Calculated properties

According to GGA-PBE, a (010) film of CaH4Sr (roughly 14 angstroms thick, using the ordered phase's crystallographic axes, outermost hydrogen atoms replaced by fluorine) has a computed band gap Eg of 3.06 eV.
According to MACE-MPA-0 (machine-learned potential), substitutional gold (AuPt) in hexagonal close-packed platinum (1 of 36 replaced) has a ΔE_sub of 0.25 eV.
At the r²SCAN level, a (001) film of O4Sr2V (thickness ≈ 13 Å, Pb substituted for the outermost Sr) shows a vacuum work function of 3.00 eV.
According to GGA-PBE, a neutral scandium vacancy (VSc) (site 2 of 2) in orthorhombic LaN4Sc3 (Cmmm) (pure-element reservoirs, 32-atom supercell) has an E_form of 9.18 eV.
At the vdW-DF-C09 level, a (100)-oriented surface of orthorhombic O4SnV (Cmmm) (d_slab = 6.5 Å) shows an electron affinity (EA) of 6.16 eV.
According to rev-vdW-DF2, a sheet of trigonal HfSTe (P3m1) (1-layer slab) (remark: doubtful: the differences between the cells may be largely numerical noise or rounding) has an average DOS within approximately ±0.2 eV of the Fermi level of 0.155 states/eV per atom.
At the GGA-PBE level, the (001) surface of Ti3GaAl2 (P2/m) (6.9 Å film) shows an average DOS within approximately ±0.2 eV of the Fermi level of 1.299 states/eV per atom.
According to DFT-LDA, MoSeTe (R3m) has a formation energy from the elements of -0.42 eV per atom.
According to GGA-PBE, a (100) film of indium monobismuthide (thickness ≈ 10 Å, Sb substituted for the outermost Bi) has an average DOS within approximately ±0.2 eV of the Fermi level of 0.348 states/eV per atom.
At the WC level, a (11-20)-oriented surface of rhombohedral AgMg (R-3m) (d_slab = 8.9 Å) (remark: doubtful: it includes the strain energy of another functional's geometry) shows a surface energy per unit area of 0.92 J m⁻².
According to PBE+D3(BJ), a sheet of MoSTe (Cm) (3 layers) has a computed band gap Eg of 0.83 eV.
At the GGA-PBE level, a neutral hydrogen interstitial defect (H_i) in cubic CrTaV4 (F-43m) (pure-element reservoirs, 24-atom supercell) shows an E_form of -0.37 eV.
According to MACE-MPA-0 (machine-learned potential), monoclinic AlN6Sc4Y (Cm) has a formation energy from the elements of -1.70 eV per atom.
According to GGA-PBEsol, a (010)-oriented surface of monoclinic B2ScV (P21/m) (d_slab = 6.1 Å) has a surface energy per unit area of 2.92 J m⁻².
At the GGA-PBEsol level, a neutral hafnium vacancy (VHf) in tetragonal Hf2Pd (I4/mmm) (supercell of 27 atoms, under hafnium-rich conditions) shows an E_form of 3.49 eV.
At the r²SCAN level, a (11-20)-oriented surface of hexagonal tungsten mononitride (P-6m2) (d_slab = 5.7 Å) shows a surface energy per unit area of 1.83 J m⁻².
At the HSE06@PBE level, the (11-20) surface of MgZn2Te3 (P3m1) (6.5 Å film) shows an ionization energy of 5.87 eV.
According to r²SCAN, a neutral Si vacancy (next to 5 Si and 5 W) in W2MoSi6 (C2/m) (27-atom cell) has an average outward relaxation of the first-neighbor shell around the defect of -0.016 angstrom and a maximum host-atom displacement of 0.107 angstrom.
According to GGA-PBEsol, monoclinic Al2Ga2O8Si (C2/m) has a computed largest spacing between adjacent energy levels near the Fermi level of 3.546 eV and a computed gap between the highest occupied and lowest unoccupied levels of 3.546 eV.
At the optB88-vdW level, a (11-20)-oriented surface of rhombohedral AlN2Sc (R-3m) (d_slab = 9.1 Å) shows a computed band gap Eg of 0.97 eV.
At the PBE+D4 level, monoclinic CsH4Na2O4Rb (Cm) shows a formation energy from the elements of -1.29 eV per atom.
At the PET-OMat-S (machine-learned potential) level, BaNbMnAs2 (I-4m2) shows a compression modulus of 56 GPa.
According to GGA-PBE, the (010) surface of FeCoB (Ima2) (10.0 Å film) (remark: doubtful: it includes the strain energy of another functional's geometry) has a surface energy per unit area of 3.37 J m⁻².
At the r²SCAN level, the (111) surface of Ta3Cu (Pm-3m) (9.3 Å film) (remark: doubtful: it includes the strain energy of another functional's geometry) shows a surface energy per unit area of 2.45 J m⁻².
At the GGA-PBE level, orthorhombic PdSn4 (Ccce) shows a cell parameter a of 6.540 angstrom, a lattice parameter b of 11.67 angstrom, a cell parameter along the c axis of 6.530 angstrom, a ρ of 7.748 g cm⁻³, an average nearest-neighbour interatomic distance of 2.826 angstrom and a minimum atomic pair distance r_min of 2.826 angstrom. As measured, PdSn4 (Ccce) has a = 6.442, b = 11.445, c = 6.389 Å (diffraction, on the paper's own axes).
According to MEAM (force field), the (110) surface of L10 CuNi (P4/mmm) (12.2 Å film) has a surface energy per unit area of 1.57 J m⁻².
At the MACE-MPA-0 (machine-learned potential) level, a neutral germanium vacancy (VGe) (site 3 of 4) in triclinic GeSi (P1) (supercell of 32 atoms, under germanium-rich conditions) shows an E_form of 2.10 eV.
At the r²SCAN level, a neutral germanium vacancy (VGe) (next to 1 Mo, 5 Si and 4 W) in tetragonal Ge2MoSi2W (P4mm) (24-atom host supercell) shows an average outward relaxation of the first-neighbor shell around the defect of -0.052 angstrom and a maximum host-atom displacement of 0.221 angstrom.
According to rev-vdW-DF2, a (11-20)-oriented surface of trigonal calcium digermanide (P-3m1) (d_slab = 6.1 Å) (remark: doubtful: it includes the strain energy of another functional's geometry) has a surface energy per unit area of 0.85 J m⁻².
According to r²SCAN, the (100) surface of Ni2Cu5 (C2/m) (8.2 Å film) has an average nearest-neighbour interatomic distance of 2.446 angstrom, a vertical distance between the film's topmost and bottommost nuclei of 7.509 angstrom and a minimum atomic pair distance r_min of 2.392 angstrom.
At the PBEsol+D3 level, orthorhombic tin(II) oxide (Pmn21) shows a computed minimum direct band gap of 1.961 eV. When SnO (P4/nmm) is measured, the smallest direct gap is 2.27 eV.
According to MACE-MPA-0 (machine-learned potential), monoclinic NiRuSi4 (C2/m) has a lowest optical phonon frequency at Γ (imaginary shown as negative) of 81.91 cm-1.